Calculated properties

formula & space group & method & theoretical band gap [eV] & measured \\
\hline
Cs4Al3F13 & P4/mmm & HSE06 & 8.11 & - \\
Cs2KP & F-43m & DD-RSH-CAM with spin-orbit coupling & 2.07 & - \\
CuIn5Se4S4 & F-43m & r2SCAN+rVV10 & 0.00 & CuIn5Se4S4 (phase not stated): band gap = 1.3 eV (film, spray pyrolysis) \\
Lu3GaO6 & P21/c & HSE06 & 6.09 & - \\
Au3SI & R3m & rev-vdW-DF2 & 2.26 & - \\
CsAu2F7 & C2/c & r²SCAN & 2.01 & - \\
AgCO2 & P21/c & TASK & 3.08 & - \\
NaRuBrF5 & P-1 & r2SCAN+rVV10 & 1.44 & - \\
palmierite-type Sr3V2O8 & - & HSE06 & 5.30 & optical gap = 3.85 eV (rhombohedral, fundamental absorption boundary, optical absorption) \\
La2Ni3As4 & P-4m2 & r²SCAN & 0.00 & - \\
Nb3B4 & Immm & PBE & 0.00 & band gap = 0 eV (metallic, no gap) \\
Tl3TaSe4 & I-43m & HSEsol & 2.70 & - \\
Lu2CI2 & Ibam & r2SCAN+rVV10 & 1.52 & - \\
Li11Sb2N7 & P1 & HSE06 & 2.99 & - \\
CuPS3 & C2221 & r2SCANh & 2.26 & CuPS3 (P42/mnm): band gap = 2.2 eV (298 K, UV-vis diffuse reflectance) \\
KBiPt2O6 & C2/m & HSE06 & 1.55 & - \\
HfTiO4 & Pnc2 & HSE06 & 4.86 & HfTiO4 (orthorhombic, Pbcn): optical gap = 3.42 eV (film, annealed, indirect allowed transition, XPS Hf:Ti 0.38:0.62, optical absorption) \\
LuBiTa2O8 & C2 & r²SCAN & 3.70 & - \\
InS & I4/mcm & HSE06 & 0.56 & InS (orthorhombic, Pnnm): band gap = 2.07 eV (4.2 K) \\
NaLuS2 & R-3m & HSE06 & 3.28 & - \\
LaIrSi & I41md & r²SCAN & 0.00 & LaIrSi (LaIrSi (ZrOS) type, P213): band gap = 0 eV (a metal, no gap) \\
NiSO4·H2O & C2/c & r2SCAN+U & 4.38 & - \\
Zn3AsI3 & Pm & r²SCAN & 1.98 & - \\
PtTe & R-3m & PBE & 0.00 & band gap = 0 eV (a metal, no gap) \\